{"compound": "InS", "system": "sheet, on the lattice of InSe", "method": "HSEsol", "calculated energy gap [eV]": 2.10}
{"compound": "Ir2 Mo1 Ta1", "space_group": "P4/mmm", "method": "MACE-MPA-0 (machine-learned potential)", "volume per atom [Å3/atom]": 15.5}
{"compound": "β-gallium monosulfide", "method": "PBE+D3(BJ)", "remark": "without LO-TO splitting", "maximum zone-center phonon frequency (no LO-TO splitting) [cm⁻¹]": 368, "experiment": "highest zone-centre phonon 359.9 cm⁻¹ (β, 298 K, A1g mode, Raman)"}
{"compound": "cubic barium zirconium oxide", "space_group": "Pm-3m", "system": "+2% equibiaxial strain in (111)", "method": "DFT-PBEsol", "calculated energy gap [eV]": 2.87, "experiment": "unstrained BaZrO3 (cubic perovskite, Pm-3m): band gap 4.8 eV (powder, UV-visible spectroscopy)"}
{"compound": "C2 Si1 Zr1", "space_group": "P63mc", "system": "-3% equibiaxial strain in (0001)", "method": "PBE0", "calculated energy gap [eV]": 2.09}
{"compound": "Cd1 Mg1 S2", "space_group": "Cm", "method": "DFT-PBEsol", "ρ [g/cm3]": 3.530, "mean nearest-neighbour (NN) spacing [Å]": 2.463, "unit cell dimension a [Å]": 13.47, "b [Å]": 4.070, "unit-cell parameter c [Å]": 7.003, "conventional unit cell angle β [degrees]": 100.2}
{"compound": "KLaHf2O6", "space_group": "I-42m", "method": "LAK", "volume per atom [Å3/atom]": 13.8}
{"compound": "In2 Ni3 Sb2", "space_group": "C2/m", "method": "PET-OMat-S (machine-learned potential)", "volume per atom [Å3/atom]": 18.4}
{"compound": "K6 Nb1 S16 Ta1", "space_group": "C2", "method": "DFT-PBE", "hole conductivity effective mass (directional harmonic mean) [m₀]": 1.756}
{"compound": "Al6 As5 Sb1", "space_group": "P3m1", "system": "+1% equibiaxial strain in (0001)", "method": "GLLB-SC", "calculated smallest valence-to-conduction band gap at the same k-point [eV]": 1.540}
{"compound": "Mn2 Se1 Te1", "space_group": "P4mm", "method": "DFT (LDA)", "DOS near E_F (about ±0.2 eV) [states/eV per atom]": 0.735, "average Fermi velocity [10⁵ m/s]": 2.569, "spin polarisation in the vicinity of the Fermi level [%]": 45.41, "maximum local spin moment [Bohr magnetons]": 1.403}
{"compound": "Ge1 P1 Te2 Ti1", "system": "atomically thin sheet, biaxial strain ε_∥ = +1%", "method": "PBEsol+SOC", "DOS near E_F (about ±0.2 eV) [states/eV per atom]": 0.452}
{"compound": "Ge1 O4 Zr1", "space_group": "P21/m", "system": "-1% axial strain in the [010] direction", "method": "DFT-PBE", "energy relative to the unstrained structure [meV per atom]": 0.725, "uniaxial stress (tension positive) [GPa]": -1.671}
{"compound": "Al4 As1 Bi2 Sb1", "space_group": "P-42m", "method": "GW (G₀W₀@PBEsol)", "calculated smallest valence-to-conduction band gap at the same k-point [eV]": 0.851}
{"compound": "Ag1 Cl6 Cs2 Y1", "space_group": "Fm-3m", "system": "+1% equibiaxial strain in (001)", "method": "DFT-PBEsol", "conduction-band effective mass [m₀]": 0.37}
{"compound": "SnSiO4", "space_group": "I41md", "system": "on the lattice of SiGeO4", "method": "DFT-PBEsol", "mean nearest-neighbour (NN) spacing [Å]": 1.736, "mean distance d_avg of the 6 nearest atoms from the Sn site [Å]": 1.938}
{"compound": "Hf1 Si2 Zr1", "space_group": "Pmm2", "method": "PET-OMat-S (machine-learned potential)", "formation energy per atom [eV atom⁻¹]": -0.55}
{"compound": "rubidium tin tribromide", "space_group": "Pm-3m", "method": "DFT-PBEsol", "remark": "doubtful: the gap is so narrow that the bands may be inverted", "hole conductivity effective mass (directional harmonic mean) [m₀]": 0.024}
{"compound": "GeSb2Se4", "system": "sheet", "method": "MS2", "calculated energy gap [eV]": 0.19}
{"compound": "rock-salt zirconium(III) nitride", "space_group": "Fm-3m", "method": "PET-OMat-S (machine-learned potential)", "formation energy per atom [eV atom⁻¹]": -1.82, "experiment": "formation enthalpy -365.3 kJ/mol, or -1.893 eV/atom (298 K, NIST-JANAF thermochemical tables)"}
{"compound": "Al2NAs", "space_group": "P3m1", "system": "at 2 GPa", "method": "DFT (LDA)", "calculated energy gap [eV]": 0.00}
{"compound": "Ni1 Pd1 Pt1", "space_group": "P3m1", "method": "DFT-PBEsol", "volume per atom [Å3/atom]": 13.5}
{"compound": "Mg1 O6 Sn5", "space_group": "P4mm", "system": "-0.8% equibiaxial strain in (001)", "method": "r2SCAN+D3(BJ)", "conduction-band effective mass [m₀]": 0.37}
{"compound": "SnGe3SSe3", "space_group": "Pm", "method": "rev-vdW-DF2", "formation energy per atom [eV atom⁻¹]": -0.33}
{"compound": "Ca1 O8 Sc2 Si2", "space_group": "P-3c1", "system": "-2.4% equibiaxial strain in (0001)", "method": "rigid-ion Morse (force field)", "energy relative to the unstrained structure [meV per atom]": 8.784, "average in-plane stress (tensile positive) [GPa]": -3.912}
{"compound": "GeSb2SeTe3", "system": "sheet", "method": "revPBE", "remark": "doubtful: the k-points may have missed a band edge, or a crossing of bands", "hole conductivity effective mass (directional harmonic mean) [m₀]": 0.381}
{"compound": "Pd2Ni6Ge7Si", "space_group": "Pm", "method": "DFT-PBEsol", "formation energy per atom [eV atom⁻¹]": -0.42}
{"compound": "elemental sulfur", "space_group": "C2/m", "system": "at p = 4.5 GPa", "method": "DFT-PBEsol", "ρ [g/cm3]": 3.357, "mean nearest-neighbour (NN) spacing [Å]": 2.366, "shortest S nearest-neighbor distance [Å]": 2.347, "experiment": "S (phase not stated) at ambient pressure: density 2.1 g/cm³ (293 K, higher of two allotrope values)"}
{"compound": "Sc3GaN4", "space_group": "R-3m", "method": "DFT (LDA)", "hole conductivity effective mass (directional harmonic mean) [m₀]": 0.629}
{"compound": "C5 Si3 Ti2", "space_group": "P3m1", "system": "[1-100] axis strained by +2.4%, remaining dimensions unchanged", "method": "DFT-PBEsol", "remark": "doubtful", "hole conductivity effective mass (directional harmonic mean) [m₀]": 0.679}
{"compound": "Br2 K1 Tl1", "space_group": "P-3m1", "method": "PW91", "conduction-band effective mass [m₀]": 0.38}
{"compound": "Al3 C3 Sc1", "space_group": "P63/mmc", "system": "+2.25% equibiaxial strain in (0001)", "method": "BLYP", "energy relative to the unstrained structure [meV per atom]": 14.98, "average in-plane stress (tensile positive) [GPa]": 8.350}